vdW-DF3-opt2 run on orthorhombic LaSe₂ (lanthanum diselenide) [Immm], +2.25% (010) biaxial strain finished: V/N = 29.8 Å3/atom
HISS run on tetragonal Ga₄N₂PAs [I4̄2m] finished: lowest Γ-point phonon frequency excluding acoustic modes (imaginary reported as negative) = 129.7 1/cm
HSE06 run on rhombohedral BaPd₄O₈ [R3̄m], at the lattice parameters of BaNi₄O₈ (remark: doubtful: a missing or small moment may come from starting with too little spin, or none) finished: density of electronic states g(E) within roughly 0.4 eV on either side of the Fermi level = 0.400 states/eV per atom
r2SCAN run on rhombohedral V₂CoC [R3m], at the lattice parameters of V₂IrC (remark: doubtful) finished: lowest Γ-point phonon frequency excluding acoustic modes (imaginary reported as negative) = 77.38 1/cm
PBEsol run on hexagonal BaSr [P6̄m2] (remark: doubtful) finished: e-ph resistivity at 300 K (I ∥ ab) = 89.04 μΩ cm, phonon resistivity ρ_ph parallel to c at T = 300 K = 81.28 μΩ cm, total EPC strength λ = 0.457, electronic MFP λ_e (T = 300 K) = 4.692 nm
PBEsol run on tetragonal FrSr₂F₅ [I4/mmm] (remark: doubtful) finished: hole effective mass m_h* harmonically averaged over directions = 3.338 m₀
HSE06 run on orthorhombic BaPt₂Au₃ [Cmmm] finished: density of electronic states g(E) within roughly 0.4 eV on either side of the Fermi level = 0.228 states/eV per atom, isotropic shear modulus μ (Hill approximation) = 49.36 GPa, modulus of elasticity (Hill average) = 129.7 GPa, highest zone-center phonon frequency of the computed cell = 179.6 1/cm, energy relative to the composition-weighted average of BaPt₅ and BaAu₅ in their P6/mmm forms = -61.96 meV per atom, Poisson's ratio (Voigt–Reuss–Hill average) = 0.314
PET-MAD-S 1.6 (machine-learned potential) run on rhombohedral Y₂Ga₂AlSb₅ [R3m] finished: V/N = 33.9 Å3/atom
PBEsol run on orthorhombic Sn₂GeSi [Fmm2] (remark: without LO-TO splitting) finished: maximum zone-center phonon frequency (no LO-TO splitting) = 351 1/cm
HSE06+D3(BJ) run on Ga2Sb2Te5Se [Cm] finished: calculated band-gap energy = 0.95 eV
M08-SO run on orthorhombic CdZn₃O₄ [Amm2] finished: calculated band-gap energy = 4.48 eV; vs observed: CdZn3O4 (alloy, P63mc): band gap = 2.46 eV (film, near-band-edge luminescence)
PBEsol run on orthorhombic Ti₃RuPt₂Fe₃Al₃ [Imm2] finished: density of electronic states g(E) within roughly 0.4 eV on either side of the Fermi level = 0.473 states/eV per atom, spin polarization around the Fermi energy = 21.53 %, isotropic shear modulus μ (Hill approximation) = 95.41 GPa, modulus of elasticity (Hill average) = 248.8 GPa, highest zone-center phonon frequency of the computed cell = 360.9 1/cm, largest on-site spin moment = 0.536 μB
Stillinger-Weber (force field) run on zinc-blende ZnS [F-43m], +2% biaxial strain in the (110) plane finished: V/N = 20.2 Å3/atom; vs observed: unstrained ZnS (F-43m): volume = 19.78 Å³/atom (diffraction)
LDA+U run on NiHgF6 [R-3] finished: lowest Γ-point phonon frequency excluding acoustic modes (imaginary reported as negative) = 107.1 1/cm
r2SCAN+D3(BJ) run on trigonal InGa₂TeSe₂ [P3m1] finished: a = 3.953 Å, unit-cell edge length c = 24.92 Å, crystal density = 5.316 g cm⁻³, ⟨d_NN⟩ = 2.563 Å, shortest center-to-vertex distance in the Te coordination polyhedron = 2.629 Å, longest Te bond length in the first coordination shell = 2.632 Å
PET-OMAD-S (machine-learned potential) run on Ca4BiSe2I [I4/mmm] finished: V/N = 29.1 Å3/atom